HSE06 run on Sc4Si2N (space group I4/mmm, #139), on the lattice of Sc4Ge2N finished: calculated E_g = 0.0 eV
r²SCAN run on Al2Te3 (aluminum telluride) (space group R-3c, #167) finished: calculated E_g = 0.5 eV [expt.: Al2Te3 (phase not stated): band gap 2.5 eV]
r²SCAN run on AlCu4Ni2 (space group R3m, #160) finished: magnetic moment per atom = 0.1 Bohr magnetons per atom
r2SCAN+rVV10 run on As2Ga2S3Te3 (space group R3m), +1% biaxial strain in the (0001) plane finished: volume per atom = 24 Å³/atom
PBEsol run on cubic tungsten carbide, on the lattice of TaC finished: mean distance to the closest neighbouring atom = 2.222 Å, mean W-site bond distance (CN = 6) = 2.222 Å
rVV10 run on C6F4Cl2 (space group P21/c, #14) finished: electron effective mass m* = 0.67 m0
mBJ run on SnF4 (tin(IV) fluoride) (space group C2/c, #15) finished: electron effective mass m* = 0.76 m0
r2SCAN+D3(BJ) run on SnTa2S2Se4 (space group P3m1, #156) finished: volume per atom = 23 Å³/atom
HSE06 run on Ga6SbN2As5 (space group Cm, #8) finished: calculated E_g = 0.5 eV
TM run on 2H-tantalum disulfide (remark: doubtful: it includes the strain energy of another functional's geometry) finished: formation energy = -1.2 eV/atom [expt.: formation enthalpy -354 kJ/mol (powder, Kubaschewski's thermochemical tables)]
rev-vdW-DF2 run on OCl2 (space group I41/amd, #141) finished: volume per atom = 21 Å³/atom
PBEsol run on Au4Ni3 (space group I4/mmm, #139), +2.4% uniaxial strain along [100] finished: density of states within about 0.2 eV of the Fermi energy = 0.949 states/eV per atom, spin polarization near the Fermi level = -37.17 %, maximum spin magnetic moment on a single atom = 0.456 μB, E(ε) − E(0) = 0.586 meV atom⁻¹, uniaxial stress (tension positive) = 0.781 GPa
HSE06 run on MnS5F (space group C2, #5) finished: density of states within about 0.2 eV of the Fermi energy = 0.193 states/eV per atom, spin polarization near the Fermi level = 25.43 %, maximum spin magnetic moment on a single atom = 4.199 μB
DD-RSH-CAM run on ZrS2O6 (space group P-3m1, #164) finished: strong optical absorption onset E_onset at 10 μm⁻¹ = 7.338 eV, reflectance (589 nm) = 7.183 %, index of refraction at 589 nm = 1.732, extinction coefficient κ (λ = 589 nm) = 0.000, index of refraction at 193 nm = 2.064, extinction coefficient κ (λ = 193 nm) = 0.000
HLE17 run on Rh5HfY4 (space group P4/mmm, #123), +0.5% uniaxial strain along [001] finished: density of states within about 0.2 eV of the Fermi energy = 0.504 states/eV per atom
PBEsol run on Mg3Sr2BaO6 (space group C2, #5) finished: volume per atom = 16 Å³/atom
SG4 run on In5P2Bi2Sb (space group C2, #5), -0.75% biaxial strain in the (001) plane finished: E(ε) − E(0) = 0.834 meV atom⁻¹, average in-plane stress (σ_xx + σ_yy)/2 (tensile > 0) = -0.555 GPa
PBEsol+SOC run on Fe6CGe2 (space group P-62m, #189) finished: density of states within about 0.2 eV of the Fermi energy = 0.789 states/eV per atom, maximum spin magnetic moment on a single atom = 2.167 μB, largest single-atom μ_orb (magnitude) = 0.059 μB
AM05 run on Au2BeSiTe4 (space group I-42m, #121) finished: formation energy = 0.0 eV/atom
LDA run on ZrSe2 (zirconium diselenide) (space group P4/nmm, #129), on the lattice of PuSe2 finished: density of states within about 0.2 eV of the Fermi energy = 0.562 states/eV per atom
PBEsol run on V2LuLaO8 (space group I-4m2, #119), -1.6% biaxial strain in the (100) plane finished: E(ε) − E(0) = 7.644 meV atom⁻¹, average in-plane stress (σ_xx + σ_yy)/2 (tensile > 0) = -5.420 GPa
r²SCAN run on ordered In0.8Ga0.2Sb (space group R-3m, #166), at 2 GPa finished: volume strain ε_V = -3.183 %
HSE06 run on Cd2Pd5Mg (space group I4/mmm, #139) finished: formation energy = -0.6 eV/atom
HSE06 run on Cd3ZnSSe3 (space group P3m1), +1.5% uniaxial strain along [1-100] finished: calculated min. direct gap = 1.535 eV, E(ε) − E(0) = 0.746 meV atom⁻¹, uniaxial stress (tension positive) = 0.687 GPa
HSE06 run on AuKPSe3 (space group C2/m, #12), +2.4% uniaxial strain along [100], other dimensions held finished: calculated min. direct gap = 2.068 eV, E(ε) − E(0) = 0.722 meV atom⁻¹, uniaxial stress (tension positive) = 0.376 GPa [expt.: unstrained AuKPSe3 (C2/m): band gap 1.93 eV (powder, 295 K, diffuse reflectance absorption edge)]
HISS run on NiCaSi2 (space group Cmcm, #63) finished: bulk elastic modulus = 105 GPa
HSE12 run on UWN4 (space group P4/mmm) finished: volume per atom = 11 Å³/atom
PBEsol run on InSc2GaN4 (space group P2/m, #10) finished: volume per atom = 11 Å³/atom
WC run on MgCl2 (magnesium chloride), 2D slab, +1% biaxial strain in its plane (remark: without LO-TO splitting) finished: highest Γ-point phonon frequency = 399 cm-1
DD-PBE0 run on monoclinic benzene (C6H6) (space group P21/c), -3% biaxial strain in the (001) plane finished: calculated E_g = 7.0 eV
DD-r2SCANH run on cinnabar-type HgSe (space group P3221) finished: calculated E_g = 1.4 eV [expt.: HgSe (F-43m): band gap 0.0 eV (zero-gap material)]
PBEsol run on PtCo (space group P-3m1, #164), +1% biaxial strain in the (0001) plane finished: a = 2.686 Å, lattice parameter c = 8.464 Å, crystallographic density D_x = 15.95 g/cm^3, mean distance to the closest neighbouring atom = 2.501 Å, minimum first-shell coordination distance d_min of Co = 2.396 Å, longest Co bond length in the first coordination shell = 2.686 Å [expt.: unstrained PtCo (phase not stated): density 15.74 g/cm³ (annealed, partially ordered)]